Computed values

With r²SCAN, we obtain for Al₃Ni₂ [I4/mmm] a density of states within about 0.4 eV of the Fermi level of 0.255 states/eV per atom.

Calculations on substitutional vanadium on the Ge site in GeO₆Si₂ [C2/c] (1 in every 4 substituted) with DSH yield a theoretical gap between filled and empty levels of 7.622 eV, a net spin moment of the cell of 1 μB and a largest spin moment on one atom of 0.982 μB.

Calculations on the Ir₃La₈(0001) surface [R3̄] (8.1 Å slab) with r²SCAN yield a work function of 2.26 eV.

With r²SCAN, we obtain for substitutional In on the Ge site (12-fold site) in Ge₇V₁₀ [P3̄1m] (1 in every 14 substituted) a substitution energy of 1.61 eV.

Calculations on Na₂S₄SnZn [I4̄2m] with LDA yield a volume of 23.5 Å³/atom.

Calculations on the GaNSr(100) surface [P4/nmm] (5.7 Å slab) with PBEsol yield an electron affinity of 3.42 eV.

Calculations on the Ti₂ZnZr₃(110) surface [P4/mmm] (4.3 Å slab) with r²SCAN yield a density of states within about 0.2 eV of the Fermi level of 0.988 states/eV per atom.

Calculations on ZrPtPd2 [P4/mmm] with HSE06 yield a volume of 16.0 Å³/atom.

Calculations on the CaO₄W(100) surface [I4₁/amd] (3.7 Å slab) with MACE-MPA-0 (machine-learned potential) yield a surface energy of 0.41 J/m2.

Calculations on Cd₂S₂Se₃Zn₃ [R3m] with PBEsol yield a volume of 23.2 Å³/atom.

Calculations on the AsAu₂PSr₂(112̄0) surface [P6̄m2] (6.6 Å slab) with PBEsol (remark: doubtful) yield a work function of 3.95 eV.

With HSE06, we obtain for the Hf₅Se₄(110) surface [I4/m] (14.6 Å slab) (remark: doubtful: it includes the strain energy of another functional's geometry) a surface energy of 0.63 J/m2.

With PBE0, we obtain for monoclinic Gd₂O₃ a theoretical widest gap near the Fermi level of 5.849 eV, a theoretical gap between filled and empty levels of 5.849 eV and a largest spin moment on one atom of 6.926 μB. When Gd2O3 (C2/m) is measured, the optical gap is 5.1 eV (roughly, at an unstated temperature, by electron energy-loss spectroscopy, on a thinned polycrystal).

With r²SCAN, we obtain for Zr2TiAu [P4/mmm] an energy of formation of -0.31 eV/atom.

With PBEsol, we obtain for La₄N₄S₃TeTi₂ [Amm2] a volume of 18.1 Å³/atom.

With PET-OMat-S (machine-learned potential), we obtain for Al₂CoPt [P2₁] a bulk modulus of 165 GPa.